DFT-HSE06 run on Na3Li(C2O4)2 (P1) finished: theoretical E_g = 5.10 eV
r2SCAN+rVV10 run on BiRhS (P213) finished: formation energy from the elements = -0.52 eV per atom
DFT-r2SCAN run on ScZrCo2Si2 (P21/m), (1 0 0) surface plane finished: surface energy σ = 2.06 J m⁻²
DFT-r2SCAN run on Cu2NiSi (Cmce), (2 0 1) surface plane, NM calculation finished: electron work function = 4.91 eV
G₀W₀@r2SCAN (with r2SCAN's spin-orbit coupling added) run on AgAu2Sc2InO6 (C2/m) finished: theoretical min. direct gap (G0W0, incl. SOC) = 3.11 eV, theoretical minimum direct gap minus fundamental gap from G0W0 with spin-orbit coupling = 0.11 eV
DFT-r2SCAN run on MoIr2Pt6 (P-31m) finished: bulk modulus = 294 GPa
r2SCAN+rVV10 run on Al3IrTe6 (P-31c) finished: shear modulus = 10 GPa, Young's modulus E = 24 GPa
r2SCAN+rVV10 run on BiSc2O3F3 (P31m) finished: formation energy from the elements = -3.37 eV per atom
r2SCAN+rVV10 run on Ge5Nb12SiTe24 (P-1) finished: mass per unit volume = 6.82 g/cc, decomposition energy ΔE_d (compound minus competing phases) = 3 meV/atom, atomization energy per atom = 4.51 eV per atom
band alignment in G0W0 (on r2SCAN's bands) run on thortveitite-type In2Ge2O7, (1 1 0) surface plane finished: ionization energy (G0W0) = 9.42 eV, depth of the G0W0 conduction band minimum below the vacuum level at the most stable surface = 4.82 eV
DFT-r2SCAN run on Na3Sr2Th3F18 (I-43m), (100) surface finished: surface energy σ = 0.88 J m⁻²
DFT-r2SCAN run on Ta2NiRu (Cmcm) finished: formation energy from the elements = -0.25 eV per atom
DFT-r2SCAN run on Pr2Ti2O7 (Fd-3m) finished: formation energy from the elements = -3.52 eV per atom
r2SCAN+rVV10 run on Li2Ru4Ga2Al3 (I4/mmm) finished: magnetic moment = 0.00 μ_B/atom
r2SCAN+rVV10 run on Zn2AsCl (Pbam) finished: formation energy from the elements = -0.64 eV per atom
HSE06, as a correction to r2SCAN+rVV10 run on LiMgGeS3 (P-31m), (0001) surface plane, against: water finished: ionization energy (HSE06) = 4.69 eV, electron affinity (EA) from the HSE06 hybrid functional = 1.50 eV
r2SCAN+U run on WO2 (Pna21) finished: formation energy from the elements = -1.91 eV per atom [expt.: WO2 (P21/c): formation enthalpy = -589.9 kJ/mol, or -2.038 eV/atom]
DFT-r2SCAN run on MgSc2ZrO6 (Ibca) finished: average volume per atom = 11.9 Å3/atom
DFT-r2SCAN run on TlLu7Ge4O20 (P1), (0 0 1) surface plane finished: surface energy σ = 1.24 J m⁻²
DFT-PBEsol run on HfZr4Ge3 (I4/mcm) finished: shear modulus = 59 GPa, Young's modulus E = 154 GPa
DFT-r2SCAN run on Y3Hf4N8 (C2/m) finished: mass per unit volume = 8.91 g/cc, atomization energy per atom = 7.02 eV per atom, density of states at the Fermi level = 0.145 per eV per atom
DFT-r2SCAN run on Pd3Pb3Bi4 (Cmcm), (0 6 1) surface plane finished: surface energy σ = 0.43 J m⁻²
DFT-r2SCAN run on Cu16Cd7PdSi8Te8S24 (Cm), (1 1 1) surface plane (remark: may be polar) finished: surface energy σ = 0.41 J m⁻²
r2SCAN+rVV10 run on Sr2La2O5 (R-3m), (11-23) surface finished: surface energy σ = 1.19 J m⁻²
DFT-r2SCAN run on CaF2 (Fm-3m), (1 1 1) surface plane finished: energy of adsorption of CO using the density functional chosen for this attempt = -0.17 eV, CO bond length after adsorption = 1.125 Å
DFT-r2SCAN run on W17FeSi36 (P4/mmm) finished: highest magnetic moment on any atom = 1.97 μB, saturation magnetization = 0.00 T, magnitude of the spin polarization at the Fermi level = 0.00 %, energetic preference for ferromagnetism over the lowest-lying alternative ordering = -16 meV per magnetic atom
DFT-r2SCAN run on Fe2PtSi (F-43m), elements: metals finished: lowest energy change on exchanging the positions of two dissimilar atoms = 0.09 eV
GW (G₀W₀@r2SCAN) run on Ba2Cd3O5 (C2/m), start: r²SCAN finished: theoretical E_g = 1.98 eV
DFT-r2SCAN run on RhSn2 (I4/mcm), (1 0 0) surface plane finished: surface energy σ = 0.90 J m⁻²
DFT-PBEsol run on Ta4W18SbP (P4mm) finished: magnetic moment = 0.00 μ_B/atom
DFT-r2SCAN run on Ir5HgSn6 (P-3m1) finished: magnetic moment = 0.00 μ_B/atom
HSE06+D3 run on wurtzite AlAs (P63mc) finished: average volume per atom = 22.1 Å3/atom [expt.: AlAs (F-43m): volume = 22.67 Å³/atom (diffraction)]